Calculations on wurtzite AsGa in P6<sub>3</sub>mc with GFN1-xTB (tight binding) yield a C44 of 22.58 GPa, a VRH Poisson's ratio of 0.274, an empirically estimated Vickers hardness of 4.365 GPa, a v<sub>L</sub> (polycrystal) of 4.316 km s⁻¹, a transverse sound velocity v<sub>t</sub> of the polycrystalline aggregate of 2.408 km s⁻¹ and an elastic Debye temperature θ<sub>D</sub> of 276.4 K. In the lab, AsGa (F-43m) shows a Poisson's ratio of 0.23, a longitudinal speed of sound of 5.24 km/s and a transverse speed of sound of 3.35 km/s (300 K). In the lab, AsGa (cubic, F-43m) shows a Knoop hardness of 750 kgf/mm² (298 K). In the lab, AsGa (zincblende, F-43m) shows a Debye temperature of 344 K (300 K).
Calculations on CNb<sub>2</sub>Si in Pmmn with SCAN yield a computed E<sub>g</sub> of 0.00 eV.
Calculations on Nb<sub>2</sub>O<sub>5</sub> in Cmmm with r2SCAN+rVV10 yield an E<sub>form</sub> of -2.89 eV atom⁻¹. In experiments on Nb2O5 (phase not stated), the formation enthalpy is -462.96 kcal/mol (298 K).
With HSE, we obtain for AsIn<sub>6</sub>P<sub>5</sub> in P3m1 a computed E<sub>g</sub> of 0.94 eV.
With GGA-PBE, we obtain for SSeW in P-6m2 (remark: doubtful: it includes the strain energy of another functional's geometry) an E<sub>form</sub> of -0.68 eV atom⁻¹.
Calculations on Cd2Be2S3Te in P3m1 with HSEsol yield a computed E<sub>g</sub> of 0.32 eV.
With HSE06@PBE, we obtain for rhombohedral KNbO3 in R3m (+1% uniaxial strain along [11-20]) a computed minimum direct band gap of 4.798 eV.
Calculations on CoMnPt in P3m1 with MACE-MPA-0 (machine-learned potential) (remark: doubtful) yield an E<sub>form</sub> of -0.07 eV atom⁻¹.
Calculations on CoF<sub>4</sub>Na in Cmmm (-1.5% biaxial strain in the (001) plane, other dimensions held) with GGA-PBEsol yield a mean NN distance of 1.947 angstrom, a d<sub>min</sub>(F–first shell) of 1.820 angstrom and a distance from fluorine to the furthest atom in its first coordination sphere of 2.003 angstrom.
Calculations on K<sub>2</sub>OSe in P6<sub>3</sub>mc (+0.8% uniaxial strain along [0001]) with LDA yield a computed minimum direct band gap of 0.740 eV.
With HSE06@PBE, we obtain for a freestanding sheet of BiSbSeTe<sub>2</sub> (+3.2% uniaxial strain in its plane, at right angles to a shortest lattice vector) a computed minimum direct band gap of 1.266 eV.
With PBE+D3(BJ), we obtain for Mo<sub>2</sub>S<sub>3</sub>Se in P3m1 (+3.6% shear strain between [11-20] and [0001]) (remark: doubtful) a m<sub>e</sub>* of 0.57 mₑ.
With GGA-PBEsol, we obtain for CN<sub>2</sub>Nb<sub>2</sub>Ta in P-6m2 a density of states within about 0.2 eV of the Fermi energy of 0.404 states/eV per atom, an isotropically averaged Drude plasma energy of 3.990 eV, a basal-plane Drude plasma energy ħω_p of 4.710 eV, a (ρλ)_avg over directions of 13.60 10⁻¹⁶ Ω m², a (ρλ)_ab of 10.10 10⁻¹⁶ Ω m² and a ρλ figure of merit for c-axis transport of 44.25 10⁻¹⁶ Ω m².
With PBE0, we obtain for Al<sub>2</sub>BaHfO<sub>6</sub> in R32 a computed E<sub>g</sub> of 5.54 eV.
With LDA, we obtain for Si-III (-1.5% biaxial strain in the (001) plane) a lowest Γ-point phonon frequency excluding acoustic modes (imaginary reported as negative) of 155.1 cm-1.
With PBE0@PBE, we obtain for FGe<sub>2</sub>N in Aem2 (at 3 GPa) a computed E<sub>g</sub> of 1.59 eV.
Calculations on TaNbC2 in P-6m2 (P-6m2 order with 25% unlike pairs) with GGA-PBE yield an a of 3.053 angstrom, a length of lattice vector c of 5.747 angstrom, a mass per unit volume of 10.66 g/cm³ and a mean NN distance of 2.273 angstrom.
With PBEsol+D3(BJ), we obtain for zinc blende HgSe in F-43m an average volume per atom of 27.7 A^3/atom. When HgSe (F-43m) is measured, the volume is 28.15 Å³/atom (diffraction).
With GGA-PBE, we obtain for MgO<sub>8</sub>W<sub>2</sub>Zn in P2 (+1% biaxial strain in the (001) plane) a static dielectric constant κ of 17.6.
With PBE+D4, we obtain for InGaN2 in P3m1 a computed minimum direct band gap of 0.261 eV. Experimentally, In0.5Ga0.5N (alloy, wurtzite, P63mc) has a band gap of 1.75 eV (film, 295 K, optical absorption).
With optB88-vdW, we obtain for AlCoMnSi in F-43m a lowest Γ-point phonon frequency excluding acoustic modes (imaginary reported as negative) of 234.4 cm-1.
Calculations on MgCuSn in F-43m with GGA-PBE yield an E<sub>form</sub> of -0.18 eV atom⁻¹.
With SevenNet-l3i5 (machine-learned potential), we obtain for Ge<sub>3</sub>Si<sub>7</sub> in Cm (-1.6% uniaxial strain along [010]) an average volume per atom of 21.2 A^3/atom.
With GGA-PBEsol, we obtain for a freestanding sheet of PtSe<sub>4</sub>Zr an E<sub>form</sub> of -0.75 eV atom⁻¹.
Calculations on Co<sub>4</sub>GaGe<sub>3</sub> in Pmc2<sub>1</sub> (at 4.5 GPa) with GGA-PBE yield a density of states within about 0.4 eV of the Fermi energy of 0.801 states/eV per atom.
With GGA-PBE, we obtain for alpha-Zr a (ρλ)_ab of 15.99 10⁻¹⁶ Ω m² and a ρλ figure of merit for c-axis transport of 10.54 10⁻¹⁶ Ω m².
With GGA-PBEsol, we obtain for C<sub>5</sub>Si<sub>4</sub>Sn in I-4m2 (remark: doubtful) a static dielectric constant κ of 11.3.
With GGA-PBEsol, we obtain for Al2InGaO6 in R3 (at 6 GPa) an a of 4.993 angstrom, a length of lattice vector c of 13.26 angstrom, a mass per unit volume of 5.819 g/cm³ and a mean NN distance of 1.907 angstrom.
With SevenNet-l3i5 (machine-learned potential), we obtain for ScRh3B in Pm-3m an average volume per atom of 14.1 A^3/atom. In the lab, it shows a volume of 13.56 Å³/atom (diffraction).
With PET-OMat-S (machine-learned potential), we obtain for Al<sub>2</sub>Ga<sub>2</sub>O<sub>8</sub>Sn in C2/m (+2% biaxial strain in the (100) plane, other dimensions held) a strain-induced change in total energy of 11.45 meV atom⁻¹ and an average in-plane stress (σ<sub>xx</sub> + σ<sub>yy</sub>)/2 (tensile > 0) of 7.612 GPa.
Calculations on H<sub>5</sub>Ti<sub>4</sub> in P-42m (-3% biaxial strain in the (001) plane) with CHGNet 0.3.0 (machine-learned potential) yield an average volume per atom of 8.9 A^3/atom.
Calculations on 4H-SiC in P63mc (at 6 GPa) with GGA-PBEsol yield an a of 3.051 angstrom, a length of lattice vector c of 9.988 angstrom, a mass per unit volume of 3.307 g/cm³, a mean NN distance of 1.868 angstrom, a d<sub>min</sub>(C–first shell) of 1.867 angstrom and a distance from carbon to the furthest atom in its first coordination sphere of 1.878 angstrom. When SiC (4H, P63mc) at ambient pressure is measured, a = 3.09, c = 10.08 Å (300 K). When SiC (mixed 4H and 6H, P63mc) at ambient pressure is measured, the density is 3.21 g/cm³ (ceramic, sintered with 1.5 wt% C added, about 0.6 wt% O in powder).